La3YO4F4 (I4mm) by DFT-PBEsol → longitudinal speed of sound in a polycrystal 5.441 km/s, transverse speed of sound in a polycrystal 2.701 km/s, elastic Debye temperature 365.4 K
W$_{3}$Ta$_{2}$Zr (P4/mmm, no. 123), lattice fixed to that of ZrTa$_{2}$Nb$_{3}$ by HSE03 → density of states within about 0.2 eV of the Fermi level 0.932 states/eV per atom
CuCoW$_{2}$ (Pmm2, no. 25) by AM05 → volume 13.1 Å³ per atom
VTaSi$_{2}$SbP (P4mm, no. 99) by DFT-PBEsol → volume 15.5 Å³ per atom
ordered Al$_{0.5}$Ga$_{0.5}$O (Cc, no. 9) by DFT-r2SCAN → static dielectric constant 6.9
Sc6In3PN2 (C2/m) by DFT (LDA) → density of states within about 0.4 eV of the Fermi level 0.481 states/eV per atom
ordered BePbP$_{1.5}$Sb$_{0.5}$ (C2, no. 5) by DFT-PBEsol → formation energy 0.04 eV per atom
tetragonal Ni$_{3}$Ta by OFR2 → density of states within about 0.2 eV of the Fermi level 0.375 states/eV per atom, mean Fermi velocity 4.372 10⁵ m/s
Cu$_{3}$K$_{2}$RbCl$_{6}$ (C2/m, no. 12) by DFT-r2SCAN → mean distance from K to its 6 nearest neighbours 3.137 Å, mean distance from Rb to its 6 nearest neighbours 3.291 Å
GeAs2Te4 (R-3m), -2.4% uniaxial strain along [1-100] by DFT (LDA) → energy relative to the unstrained cell 3.865 meV/atom, uniaxial stress, positive in tension -1.929 GPa
FeEuGe$_{3}$ (I4mm, no. 107) by DFT-PBEsol → density of states within about 0.2 eV of the Fermi level 1.329 states/eV per atom, spin polarisation near the Fermi level 59.86 %, shear modulus (Hill average) 46.01 GPa, Young's modulus (Hill average) 119.3 GPa, elastic constant C11 156.5 GPa, elastic constant C12 66.52 GPa
ordered In$_{0.5}$Al$_{0.5}$Sb$_{0.125}$As$_{0.875}$ (R3m, no. 160) by PBEsol+D3 (remark: doubtful: it includes the strain energy of another functional's geometry) → formation energy -0.26 eV per atom
ordered In$_{0.5}$Al$_{0.5}$P$_{0.5}$As$_{0.5}$ (Pmm2, no. 25) by r2SCAN+D3(BJ) → volume 23.9 Å³ per atom
ZnLiKSe$_{2}$ (I$\bar{4}$m2, no. 119) by PET-OMAD-S (machine-learned potential) → volume 22.5 Å³ per atom
MgKCsSe$_{2}$ (I$\bar{4}$m2, no. 119) by DFT-PBEsol → lowest optical phonon at the zone centre (negative if imaginary) 13.20 cm⁻¹, mean electronic relative permittivity 4.533, onset of strong absorption (10 per μm) 2.703 eV, reflectance at 589 nm 19.47 %, refractive index at 589 nm 2.571, extinction coefficient at 589 nm 0.137
SnAgCl$_{3}$ (P1, no. 1) by DFT-PBEsol (remark: doubtful) → hole mass (harmonic mean over directions) 1.274 m_e
Y$_{2}$SbTe (P4/mmm, no. 123), lattice fixed to that of In$_{2}$SbTe by DFT-PBEsol (remark: without LO-TO splitting) → highest zone-center phonon frequency 188 cm⁻¹
Al$_{2}$MgSi$_{2}$ (P$\bar{3}$m1, no. 164) by DFT-r2SCAN → density 2.341 g/cm³, mean distance to the nearest neighbour 2.557 Å, lattice constant a 4.064 Å, lattice constant c 6.670 Å, mean distance from the Mg site to its 6 nearest neighbours 2.861 Å [experimental value: Al2MgSi2 (P-3m1): a = 4.05, c = 6.74 Å (nanostructure)]
Hf$_{3}$N (P6$_{3}$22, no. 182) by DFT-PBEsol → density of states within about 0.4 eV of the Fermi level 0.546 states/eV per atom, shear modulus (Hill average) 83.33 GPa, Young's modulus (Hill average) 213.6 GPa, elastic constant C11 269.7 GPa, elastic constant C12 116.7 GPa, elastic constant C13 99.36 GPa
Li4SrSb2 (R-3m) by DFT-r2SCAN → mean electron effective mass 0.38 electron masses
MoPt (Pmma), +1% uniaxial strain along [001] by LAK → calculated band gap 0.00 eV
InPO$_{4}$ (I4$_{1}$/amd, no. 141) by DFT-HSE06 → calculated band gap 5.11 eV [experimental value: InPO4 (orthorhombic, Cmcm): band gap 4.5 eV]
In4GaP3Sb2 (R3m), at 8 GPa by MACE-MPA-0 (machine-learned potential) → volume 25.8 Å³ per atom
CaMgAgEu (F-43m) by DFT-HSE06 (remark: not the ground state; without LO-TO splitting) → highest zone-center phonon frequency 183 cm⁻¹